formula & symmetry & system & lab value & method & remark & E$_f$ [eV per atom] \\
\hline
Ba3 Ni1 O7 Ru1 & I4mm & - & - & PBE+U & - & -2.24 \\
Ga3 N2 P1 & P3m1 & - & - & r2SCAN & - & -0.38 \\
Ni2 Pb1 V2 & Pmc2$_1$ & - & - & PBE & - & 0.20 \\
As1 Ga1 Se2 Te1 & R3m & - & - & PBEsol & doubtful: it includes the strain energy of another functional's geometry & -0.19 \\
Ag3BO3 & R-3c & - & - & SevenNet-0 (machine-learned potential) & - & -0.93 \\
ordered Al$_{0.5}$In$_{0.5}$GaO$_3$ & R3 & - & - & MACE-MPA-0 (machine-learned potential) & - & -2.19 \\
Lu1 O3 Sc1 & R3 & - & - & PBE & - & -3.50 \\
Ge2 O6 Sn1 & C2 & ordered C2 structure with 33% unlike-atom pairs & - & MACE-MPA-0 (machine-learned potential) & - & -1.69 \\
F7 K2 Rb1 V1 & P4/mbm & - & - & PBE+U & - & -3.13 \\
ordered Cd$_{0.5}$Hg$_{0.5}$S$_{0.75}$Se$_{0.25}$ & P3m1 & - & - & PBE & - & -0.40 \\
KNbO3 & P4mm & - & KNbO3 (orthorhombic perovskite, Amm2): formation enthalpy = -1336 kJ/mol (powder, 298 K, oxide melt solution calorimetry with thermochemical cycle) & MACE-MPA-0+D3(BJ) (machine-learned potential) & - & -2.66 \\
CuC2N2Se2 & - & sheet & - & AM05 & - & 0.48 \\